First-principles data

## MnCoZn₄ (P4/mmm)
HSE06 results
magnetic moment: 0.97 μ_B/atom

## In₃BN₃P (P3m1), biaxial ε∥ = +2%, (112̄0) plane
N12 results
remark: doubtful: the smearing may have much effect on the result; without LO-TO splitting
ω_max(Γ): 895 1/cm

## ordered TaTiGe₀.₅Si₀.₅ (P4mm)
HSEsol results
theoretical bandgap energy: 0.00 eV

## HfAl3 (Pm-3m), at 12 GPa
r2SCAN results
density of electronic states g(E) within roughly 0.2 eV on either side of the Fermi level: 0.378 states/eV per atom
average electron speed at the Fermi level: 8.782 10⁵ m/s

## Zr₂NiPb (P2₁/m)
HSE06 results
E_f: -0.30 eV per atom

## ZrVI6 (P-31m)
mBEEF results
remark: not the ground state
hole conductivity effective mass (directional harmonic mean): 1.668 m0
largest atomic spin magnetic moment: 2.570 Bohr magnetons

## SnTi₂CGe₂ (I4̄m2)
PBEsol results
single-crystal elastic constant C33: 97.52 GPa
single-crystal elastic constant C44: 19.07 GPa
Poisson's ratio (Voigt–Reuss–Hill average): 0.426
longitudinal sound velocity vl (polycrystalline): 4.600 km s⁻¹
polycrystalline transverse sound velocity: 1.655 km s⁻¹
ΘD (elastic): 204.9 K

## SrCa₄CdTe₆ (C2/m)
PET-OMAD-S (machine-learned potential) results
cell volume per atom: 31.3 Å3/atom

## SnFe₃Ge₂ (P6/mmm), [112̄0] axis strained by -1.5%, remaining dimensions unchanged
PBEsol results
density of electronic states g(E) within roughly 0.2 eV on either side of the Fermi level: 1.023 states/eV per atom
spin polarisation in the vicinity of the Fermi level: -66.44 %
largest atomic spin magnetic moment: 1.248 Bohr magnetons
energy difference ΔE with respect to the unstrained lattice: 2.855 meV/atom
applied uniaxial stress (σ > 0 for tension): -4.379 GPa

## ordered In₀.₇₅Ga₀.₂₅P₀.₅As₀.₅ (Amm2)
r²SCAN+D4 results
theoretical minimum direct band gap: 0.436 eV

## ordered Zn₀.₄Cd₀.₆S₀.₄Te₀.₆ (Imm2)
LDA results
E_f: -0.50 eV per atom

## ordered BiTa₀.₅Nb₀.₅O₄ (P2)
r2SCAN results
theoretical bandgap energy: 2.70 eV

## Mg₃Zn₃S₄Se₂ (P3m1)
r2SCAN results
cell volume per atom: 22.2 Å3/atom

## Cs₂HfBrI₅ (I4mm)
PBEsol results
cell volume per atom: 41.5 Å3/atom

## MgY2ScN (P4/mmm)
r²SCAN+D3(BJ) results
cell volume per atom: 21.3 Å3/atom

## Sc2InAlN4 (Cmmm)
PBEsol results
remark: doubtful
ε(0): 45.8

## LaAuZn2Sn (I4mm)
AM05 results
cell volume per atom: 21.5 Å3/atom

## beta1-Cu₃Al (Fm3̄m)
r2SCAN results
density of electronic states g(E) within roughly 0.2 eV on either side of the Fermi level: 0.257 states/eV per atom
average electron speed at the Fermi level: 12.19 10⁵ m/s
Hill-averaged shear modulus GH: 43.98 GPa
isotropic Young's modulus in the Voigt–Reuss–Hill (VRH) scheme: 120.2 GPa
single-crystal elastic constant C11: 158.8 GPa
single-crystal elastic constant C12: 146.2 GPa
expt.: Cu3Al (bcc, Im-3m): Young's modulus = 81.4 GPa (polycrystal, 873 K)

## ordered Zn₀.₄Cd₀.₆S₀.₆Te₀.₄ (R3m)
PET-OMat-S (machine-learned potential) results
lowest optical phonon frequency at Γ (imaginary shown as negative): 25.35 1/cm

## ordered Sc₀.₂In₀.₆Ga₀.₂N (R3m)
BLYP results
cell volume per atom: 15.7 Å3/atom

## CsRhSe₂ (P3̄m1)
PET-OMat-S (machine-learned potential) results
cell volume per atom: 26.3 Å3/atom

## ZrWN (Imma)
PBEsol results
E_f: -0.78 eV per atom

## BeMg₃Te₃S (Cm)
PBEsol results
bulk modulus: 46 GPa

## ordered Mg₀.₂₅Zn₀.₇₅Se₀.₇₅Te₀.₂₅ (P3m1)
AM05 results
E_f: -0.65 eV per atom

## AsSb₃Se₃Te₃ (Pm)
r²SCAN+rVV10 results
lowest optical phonon frequency at Γ (imaginary shown as negative): 34.73 1/cm

## SrNbNO₂ (Ima2)
LDA results
remark: doubtful: it includes the strain energy of another functional's geometry
E_f: -2.69 eV per atom

## CdIn₂SnO₆ (R3), uniaxial [11̄00] strain of +3%
r²SCAN+D3(BJ) results
remark: without LO-TO splitting
ω_max(Γ): 622 1/cm

## ScAlPAs (R3m)
sX-LDA results
theoretical bandgap energy: 1.27 eV

## NaBiS2 (R-3m), on the lattice of NaDyS2
HSE06 results
theoretical minimum direct band gap: 2.283 eV
expt.: NaBiS2 (alloy, Fm-3m): band gap = 1.4 eV (nanostructure, optical absorption)

## FrKAg₂Te₂ (P3̄m1)
MVS results
CBM effective mass: 0.19 m0

## ordered Mg₀.₈Zn₀.₂S₀.₆Se₀.₄ (R3m)
PBEsol results
lowest optical phonon frequency at Γ (imaginary shown as negative): 34.19 1/cm
mean clamped-ion dielectric constant: 4.832
long-wavelength refractive index n∞ averaged over polarisation directions: 2.198
extraordinary minus ordinary refractive index: -0.052

## Cu2CrS4 (P-42m), -2% biaxial strain in the (001) plane
rVV10 results
energy difference ΔE with respect to the unstrained lattice: 6.338 meV/atom
average in-plane stress (tensile positive): -2.562 GPa